Computed values

1. NaMnCl3 in R-3, -3% biaxial strain in the (11-20) plane: PBEsol+SOC largest spin moment on one atom 4.443 μB, largest orbital moment on one atom, in size 0.003 μB
2. chromium tetrafluoride in P2_1/c: r2SCAN largest spin moment on one atom 1.698 μB
3. HgMnSe2 in R3m: TASK (remark: not the ground state) largest spin moment on one atom 4.578 μB
4. monoclinic nickel tungstate, biaxial ε_∥ = +1.5%, (010) plane: B1WC (remark: not the ground state) largest spin moment on one atom 1.694 μB; vs experimental value: NiWO4 (P2/c): ordered moment 2.25 μB (for Ni, by neutron diffraction, on a single crystal)